DFT results

Formula	Space group	Case	Functional	Remark	Result	experiment
AuIn2	P-3m1	-	GGA-PBEsol	-	density of electronic states g(E) within roughly 0.2 eV on either side of the Fermi level 0.354 states/eV per atom; average v_F 11.24 10⁵ m/s	-
MoSeTe	-	2D slab, -2.4% equibiaxial in-plane strain	r2SCAN meta-GGA	-	strain energy E_s 15.88 meV/atom; mean normal membrane stress (tension positive) -3.259 N/m	-
NaBiS₂ (sodium bismuth disulfide)	No. 141	+1.2% axial strain in the [100] direction	MACE-MPA-0 (machine-learned potential)	-	strain energy E_s 1.113 meV/atom; uniaxial stress (+ tensile, − compressive) 1.214 GPa	-
defect chalcopyrite cadmium indium telluride	-	-	DFT-LDA	doubtful	static dielectric constant ε_0 13.8	-
AgTlTe₂	No. 119	-	r2SCAN+rVV10	-	E_f -0.04 eV per atom	formation enthalpy = -0.1853 eV/atom (298 K, EMF)
Mo₇Ag	No. 12	+2% (001) biaxial strain	GGA-PBEsol	-	average volume per atom 15.8 Å³/atom	-
SnTiS₂Se₂	No. 156	-1% (0001) biaxial strain	rVV10	-	average volume per atom 23.1 Å³/atom	-
ordered NbAs₀.₁₂₅P₀.₈₇₅	No. 5	-	GGA-PBE	-	E_f -1.00 eV per atom	-
Zr₄Al₃	No. 191	-2.4% (0001) biaxial strain	r2SCAN meta-GGA	-	cell length a 5.309 Å; c lattice constant 5.464 Å; ρ_calc 5.552 g cm⁻³; average nearest-neighbour interatomic distance 2.760 Å; minimum first-shell coordination distance d_min of Zr 2.613 Å; maximum distance from Zr to its first-shell neighbors 3.332 Å	unstrained Zr4Al3 (P6/mmm): density = 5.3 g/cm³; unstrained Zr4Al3 (Z, P6/mmm): a = 5.433, c = 5.39 Å
TiTaCr2C2	P4mm	-	SevenNet-0 (machine-learned potential)	-	bulk modulus B_0 270 GPa	-
Fe₂Co₃Ni₃	No. 47	-	GGA-PBEsol	-	average volume per atom 10.6 Å³/atom	-
Si₅C₃Ge₂	No. 119	at 3 GPa	PET-OMAD-S (machine-learned potential)	-	average volume per atom 13.6 Å³/atom	-
ordered Ge₀.₅Si₀.₅O₂	No. 65	cell parameters taken from TiSiO₄	B3LYP	-	calculated smallest direct gap 4.734 eV	-
TmFe₂In	No. 225	-	GGA-PBEsol	-	bulk modulus B_0 90 GPa	-
ordered Cd₀.₅Zn₀.₅Se	No. 31	cell parameters taken from CdZnS₂	GGA-PBE	-	calculated electronic band gap 1.11 eV	unstrained Cd0.5Zn0.5Se (alloy, F-43m): band gap = 2.1 eV (experimental value quoted from Adachi's 2009 compilation)
ordered Hf₀.₅Zr₀.₅N	No. 123	at 9 GPa	rSCAN	-	average volume per atom 11.4 Å³/atom	-
ordered Hf₀.₇₅Zr₀.₂₅O₂	No. 115	-	DFT-LDA	-	CBM effective mass 0.86 m_0	-
Bi₄PO₄Cl	No. 12	-	GGA-PBE	-	E_f -0.90 eV per atom	-
WMoS₂Se₂	No. 187	+1.2% (0001) biaxial strain	rev-vdW-DF2	-	average volume per atom 19.7 Å³/atom	-
marcasite-type iron diselenide	-	-	GGA-PBEsol	-	calculated electronic band gap 0.31 eV	band gap = 0.9 eV
θ-Al2O3	C2/m	-0.5% uniaxial strain along [010]	GGA-PBE	-	lowest q = 0 optical phonon frequency ν_opt (minus sign if imaginary) 188.1 1/cm	-
CdS (cadmium(II) sulfide)	No. 187	-	rSCAN	doubtful: it includes the strain energy of another functional's geometry	energy relative to zinc blende 312.8 meV/atom	-
FeBiCl	Pmn21	-	SevenNet-0 (machine-learned potential)	doubtful: it relaxed to a cell whose proportions differ from the given one's by over 8%; without LO-TO splitting	highest optical phonon frequency at Γ 243 1/cm	-
TiVGe2Si2	C2	+1.2% shear strain between [010] and [100]	r2SCAN meta-GGA	-	average nearest-neighbour interatomic distance 2.533 Å; minimum first-shell coordination distance d_min of Si 2.506 Å; maximum distance from Si to its first-shell neighbors 3.266 Å	-
HgZnSSe	No. 156	-	r2SCAN meta-GGA	-	elastic stiffness coefficient c33 113.8 GPa; elastic stiffness coefficient c44 16.91 GPa; Poisson's ratio from the Hill-averaged bulk and shear moduli 0.348; longitudinal sound speed in the polycrystalline material 3.704 km/s; v_t (polycrystal) 1.786 km/s; Θ_D (elastic) 206.1 K	-
Sn₂ZrSiO₆	No. 38	cell parameters taken from Ge₂ZrSiO₆	GGA-PBEsol	-	CBM effective mass 0.35 m_0	-
Ag₂LiCl₂Br	No. 156	-1.5% (0001) biaxial strain	GGA-PBEsol	-	cell length a 3.789 Å; c lattice constant 9.588 Å; ρ_calc 5.203 g cm⁻³; average nearest-neighbour interatomic distance 2.667 Å; minimum first-shell coordination distance d_min of Cl 2.570 Å; maximum distance from Cl to its first-shell neighbors 2.738 Å	-
BiVTe₄	No. 10	-1.2% (001) biaxial strain	GGA-PBEsol	-	density of electronic states g(E) within roughly 0.2 eV on either side of the Fermi level 0.555 states/eV per atom; DOS spin polarization near E_F 34.40 %; highest spin magnetic moment among all atomic sites 1.052 Bohr magnetons; strain energy E_s 1.739 meV/atom; average in-plane normal stress (+ tensile, − compressive) -0.809 GPa	-
Si2CGe	P3m1	-	GFN1-xTB (tight binding)	-	density of electronic states g(E) within roughly 0.2 eV on either side of the Fermi level 0.158 states/eV per atom; average v_F 2.897 10⁵ m/s	-
YGa₃InN₅	No. 44	-	WC	doubtful: it includes the strain energy of another functional's geometry	E_f -0.35 eV per atom	-
CaTiB4C4	P4/m	-	PET-OMat-S (machine-learned potential)	without LO-TO splitting	highest optical phonon frequency at Γ 1370 1/cm	-
IrIn₃	No. 136	-	DFT-LDA	-	ρ_calc 10.33 g cm⁻³; average nearest-neighbour interatomic distance 2.636 Å; cell length a 6.951 Å; c lattice constant 7.145 Å; ⟨d_NN⟩ (Ir site, 9-fold coordination) 2.732 Å	a = 6.993, c = 7.191 Å (single crystal, single-crystal XRD)